DFT results

r²SCAN+rVV10 run on In4Al2S9 (space group P6_3cm) finished: atomic volume = 21.0 Å³ per atom
Boltzmann equation in r²SCAN run on CaDy2Ta2WN6 (space group Cmcm), temperature: 300 finished: isotropic average of the lattice thermal conductivity at 300 K at the r2SCAN level = 26.9 W m-1 K-1, lattice thermal conductivity along the least conductive direction at 300 K (BTE, r2SCAN) = 22.67 W m-1 K-1, ratio of largest to smallest principal lattice thermal conductivity at 300 K from the phonon Boltzmann equation at the r²SCAN level = 1.31, average phonon broadening relative to mode frequency at 300 K from the BTE with the r2SCAN functional = 0.39 %, off-diagonal share of the lattice thermal conductivity at 300 K from r2SCAN Boltzmann transport = 0.68 %
r2SCAN run on Y4Si3H4Br4F10 (space group P-1), (1-11) surface finished: specific surface energy = 0.42 J/m^2
r²SCAN with spin-orbit coupling run on Sr2Pb (space group P-62m) finished: E_inv (r2SCAN, negative for inverted bands) = -0.33 eV
Boltzmann equation in PET-MAD, on a structure that the potential relaxed and DFT didn't run on MgZn2S3 (space group Imm2), temperature: 300 finished: wave-like tunneling fraction of κ_L at 300 K from the Boltzmann transport equation with a machine learning potential = 0.65 %, fractional four-phonon scattering rate Γ_4/Γ_tot of heat-carrying phonons at 300 K from the Boltzmann transport equation (BTE) using an ML interatomic potential = 8.8 %, phonon mean-free-path at a normalised accumulated thermal conductivity of 0.5 at 300 K (Peierls–Boltzmann equation, ML interatomic potential) = 250.8 nm, phonon thermal conductivity along a at 300 K from the BTE with MLIP force constants = 20.66 W m-1 K-1, lattice thermal conductivity along the b axis at 300 K from the Boltzmann transport equation with a machine-learning potential = 16.95 W m-1 K-1, phonon thermal conductivity along the c axis at 300 K from the BTE with an ML potential = 19.75 W m-1 K-1
r²SCAN+rVV10 run on Li8Cu3HgGe4(210) surface (space group P-43m) finished: specific surface energy = 1.15 J/m^2
r2SCAN run on MgBeGeSiN4 (space group Pc) finished: high-frequency dielectric constant = 4.51, lowest optical phonon frequency ω_opt(Γ) = 196 cm^-1, max. Gamma-point phonon frequency (incl. LO/TO splitting) = 989 cm^-1
r2SCAN run on WRu2 (space group Cmcm) finished: atomic volume = 14.3 Å³ per atom
r2SCAN run on AuSn2P3 (space group Cc) finished: ΔE_f = -0.04 eV/atom
r²SCAN+rVV10 run on Cd8Te7Se (space group F-43m) finished: ΔE_f = -0.54 eV/atom
r2SCAN run on Ti6Sn7O26 (space group P-421m) finished: density = 5.77 g/cc, energy relative to competing phases = 18 meV/atom, crystal binding energy relative to isolated atoms = 5.72 eV/atom
HSE06 run on As2Te3 (space group P2_1/c) finished: calculated direct gap E_g^dir = 1.29 eV [observed: band gap 1.0 eV]
r2SCAN run on Th3SnO8(111) surface (space group Pca2_1) finished: specific surface energy = 1.34 J/m^2
HSE06 run on AgTi6Nb3O20 (space group C2) (remark: without LO-TO splitting) finished: highest optical phonon frequency at Γ = 904 cm^-1
r2SCAN run on MgZn2As2 (space group P4_2/nmc) finished: shear modulus μ = 30 GPa, elastic modulus (E) = 78 GPa
r²SCAN+rVV10 run on KCa3GaAl2Ge3O14 (space group Cm) finished: magnetic moment per atom = 0.00 μB/atom
r²SCAN+rVV10 run on TlBiSe2 (space group P-3m1) finished: K_0 = 42 GPa [observed: TlBiSe2 (R-3m): bulk modulus 35.1 GPa (powder, equation of state under pressure)]
G0W0@r²SCAN run on CaB4 (space group P4/mbm), start: r²SCAN finished: hot-electron lifetime at 2 eV (G0W0) = 4.4 fs, G₀W₀ IMFP for 2 eV electrons = 2.8 nm, G0W0 hole lifetime at 2 eV = 4.6 fs, G0W0 hole inelastic mean free path at 2 eV = 1.9 nm, G₀W₀ IMFP for 5 eV electrons = 1.1 nm
TASK run on ZnIn3S4 (space group R-3m) finished: calculated TASK lowest direct band gap minus fundamental band gap = 0.00 eV
r2SCAN run on CaTi2SnO6 (space group R3) finished: density = 4.88 g/cc, energy relative to competing phases = 92 meV/atom, crystal binding energy relative to isolated atoms = 6.09 eV/atom
HSE06 run on SnP2O7 (space group P6_3/m) finished: atomic volume = 14.1 Å³ per atom [observed: SnP2O7 (Pa-3): volume 14.04 Å³/atom (diffraction)]
r²SCAN+rVV10 run on BiOCl (space group R-3m) finished: ΔE_f = -1.34 eV/atom [observed: BiOCl (P4/nmm): formation enthalpy -87.3 kcal/mol (298 K)]
r2SCAN run on TaSi2(110) surface (space group I4/mmm) finished: work function = 4.01 eV [observed: TaSi2 (P6222): work function 4.71 eV (298 K)]
r2SCAN run on Zn2SiO4-III (space group Pnma) finished: atomic volume = 12.4 Å³ per atom [observed: Zn2SiO4 (R-3): volume 12.42 Å³/atom (diffraction)]
r2SCAN run on PmCu2BS4 (space group Ama2) (remark: 4f moments left out) finished: magnetic moment per atom = 0.00 μB/atom
Boltzmann equation in r²SCAN run on BeAl2SiAs4 (space group I-4), temperature: 300 finished: isotropic average of the lattice thermal conductivity at 300 K at the r2SCAN level = 84.8 W m-1 K-1, lattice thermal conductivity along the least conductive direction at 300 K (BTE, r2SCAN) = 75.60 W m-1 K-1, ratio of largest to smallest principal lattice thermal conductivity at 300 K from the phonon Boltzmann equation at the r²SCAN level = 1.18, average phonon broadening relative to mode frequency at 300 K from the BTE with the r2SCAN functional = 0.30 %, off-diagonal share of the lattice thermal conductivity at 300 K from r2SCAN Boltzmann transport = 0.08 %
HSE06 run on Ca3Hf2Ge2Mo3O20 (space group C2/c) finished: ΔE_f = -2.57 eV/atom
r2SCAN run on Zr8Re(100) surface (space group C2/m) finished: specific surface energy = 1.66 J/m^2
PBEsol run on MoZn3 (space group Pm-3m) finished: atomic volume = 13.8 Å³ per atom
at 0 K, r²SCAN run on sulvanite Cu3VS4 finished: maximum r_ij^S = 0.17 pm/V, clamped Pockels figure of merit n³r maximised over direction = 3.0 pm/V, maximum clamped n³r/ε (ε along the applied field) = 0.42 pm/V
G0W0@HSE06 with spin-orbit coupling run on PoSe3 (space group P-3m1), start: HSE06 finished: G₀W₀ margin of the topological class = 0.07 eV, E_inv (G0W0, negative for inverted bands) = -0.07 eV
r2SCAN run on Sc17Ti18N36 (space group C2/m) finished: density = 4.79 g/cc, energy relative to competing phases = 7 meV/atom, crystal binding energy relative to isolated atoms = 6.62 eV/atom, D(E_F) = 0.29 per eV per atom